[r²SCAN] InMoTi2 (P4/mmm): ħω_p (intraband, unscreened) = 3.72 eV, minimum principal-axis bare plasma energy ħω_p,min = 3.48 eV, lowest plasmon excitation energy = 14.38 eV, solar absorptance of an opaque sample = 46 %, visible light transmission (VLT) through a 10 nm film = 16 %, width of the photon-energy range with hyperbolic dispersion = 0.00 eV
[r²SCAN] Zn2Pt3Pd2 (C2/m): ħω_p (intraband, unscreened) = 4.59 eV, minimum principal-axis bare plasma energy ħω_p,min = 4.18 eV, lowest plasmon excitation energy = 22.62 eV, plasmonic FOM (−Re ε/Im ε) at 633 nm = 0.65, solar absorptance of an opaque sample = 31 %, visible light transmission (VLT) through a 10 nm film = 24 %
[r²SCAN] Au3Pd4Hf (P4/mmm): ħω_p (intraband, unscreened) = 4.00 eV, minimum principal-axis bare plasma energy ħω_p,min = 3.10 eV, solar absorptance of an opaque sample = 40 %, visible light transmission (VLT) through a 10 nm film = 12 %, width of the photon-energy range with hyperbolic dispersion = 0.00 eV, average interband contribution to Im(ε) in the 800–2500 nm range = 24
[r²SCAN] Heusler MnFe2Ge: ħω_p (intraband, unscreened) = 2.83 eV, lowest plasmon excitation energy = 20.92 eV, solar absorptance of an opaque sample = 43 %, visible light transmission (VLT) through a 10 nm film = 21 %, average interband contribution to Im(ε) in the 800–2500 nm range = 38
[r²SCAN] La2NiRu2 (Immm): ħω_p (intraband, unscreened) = 4.31 eV, minimum principal-axis bare plasma energy ħω_p,min = 2.69 eV, lowest plasmon excitation energy = 10.39 eV, solar absorptance of an opaque sample = 41 %, visible light transmission (VLT) through a 10 nm film = 15 %, width of the photon-energy range with hyperbolic dispersion = 0.00 eV
[r²SCAN] W4Zr9B (P6_3/mmc): ħω_p (intraband, unscreened) = 1.70 eV, minimum principal-axis bare plasma energy ħω_p,min = 1.52 eV, lowest plasmon excitation energy = 18.90 eV, solar absorptance of an opaque sample = 40 %, visible light transmission (VLT) through a 10 nm film = 18 %, width of the photon-energy range with hyperbolic dispersion = 0.00 eV
[r²SCAN] titanium (Cmcm): ħω_p (intraband, unscreened) = 3.16 eV, minimum principal-axis bare plasma energy ħω_p,min = 2.98 eV, lowest plasmon excitation energy = 8.73 eV, plasmonic FOM (−Re ε/Im ε) at 633 nm = 0.01, solar absorptance of an opaque sample = 41 %, visible light transmission (VLT) through a 10 nm film = 18 % [observed: Ti (P63/mmc): plasma energy 2.52 eV (Drude fit by eye to infrared optical constants)]
[r²SCAN] InAu5Mg6 (Immm): ħω_p (intraband, unscreened) = 7.68 eV, minimum principal-axis bare plasma energy ħω_p,min = 7.25 eV, lowest plasmon excitation energy = 8.30 eV, plasmonic FOM (−Re ε/Im ε) at 633 nm = 2.5, solar absorptance of an opaque sample = 13 %, visible light transmission (VLT) through a 10 nm film = 23 %
[r²SCAN] Zn4Pd4Sr3 (I-43m): ħω_p (intraband, unscreened) = 3.77 eV, lowest plasmon excitation energy = 8.03 eV, plasmonic FOM (−Re ε/Im ε) at 633 nm = 0.71, solar absorptance of an opaque sample = 37 %, visible light transmission (VLT) through a 10 nm film = 43 %, average interband contribution to Im(ε) in the 800–2500 nm range = 36
[r2SCAN+rVV10] Bi12Ni4Ba (Im-3): ħω_p (intraband, unscreened) = 3.88 eV, lowest plasmon excitation energy = 14.23 eV, plasmonic FOM (−Re ε/Im ε) at 633 nm = 0.41, solar absorptance of an opaque sample = 34 %, visible light transmission (VLT) through a 10 nm film = 19 %, average interband contribution to Im(ε) in the 800–2500 nm range = 47
[r²SCAN] Zn7Ni5Y (Imm2): ħω_p (intraband, unscreened) = 4.43 eV, minimum principal-axis bare plasma energy ħω_p,min = 3.07 eV, lowest plasmon excitation energy = 13.47 eV, plasmonic FOM (−Re ε/Im ε) at 633 nm = 0.39, solar absorptance of an opaque sample = 34 %, visible light transmission (VLT) through a 10 nm film = 25 %
[r²SCAN] Pt6NiSi2 (C2/m): ħω_p (intraband, unscreened) = 4.65 eV, minimum principal-axis bare plasma energy ħω_p,min = 4.21 eV, lowest plasmon excitation energy = 17.50 eV, plasmonic FOM (−Re ε/Im ε) at 633 nm = 0.43, solar absorptance of an opaque sample = 35 %, visible light transmission (VLT) through a 10 nm film = 22 %
[r²SCAN] AlZnAu2 (P4mm): ħω_p (intraband, unscreened) = 6.93 eV, minimum principal-axis bare plasma energy ħω_p,min = 6.62 eV, lowest plasmon excitation energy = 11.09 eV, plasmonic FOM (−Re ε/Im ε) at 633 nm = 0.46, solar absorptance of an opaque sample = 32 %, visible light transmission (VLT) through a 10 nm film = 18 %
[r²SCAN] ZrPd2Te4 (Cmcm): ħω_p (intraband, unscreened) = 1.87 eV, minimum principal-axis bare plasma energy ħω_p,min = 1.58 eV, lowest plasmon excitation energy = 17.15 eV, plasmonic FOM (−Re ε/Im ε) at 633 nm = 0.19, solar absorptance of an opaque sample = 41 %, visible light transmission (VLT) through a 10 nm film = 26 %
[r²SCAN] Al6PdLa2Si4 (R-3m): ħω_p (intraband, unscreened) = 3.58 eV, minimum principal-axis bare plasma energy ħω_p,min = 1.99 eV, lowest plasmon excitation energy = 14.75 eV, solar absorptance of an opaque sample = 50 %, visible light transmission (VLT) through a 10 nm film = 25 %, width of the photon-energy range with hyperbolic dispersion = 0.00 eV
[r²SCAN] SrCa6Mg6 (Immm): ħω_p (intraband, unscreened) = 4.10 eV, minimum principal-axis bare plasma energy ħω_p,min = 3.57 eV, lowest plasmon excitation energy = 9.40 eV, plasmonic FOM (−Re ε/Im ε) at 633 nm = 2.1, solar absorptance of an opaque sample = 21 %, visible light transmission (VLT) through a 10 nm film = 55 %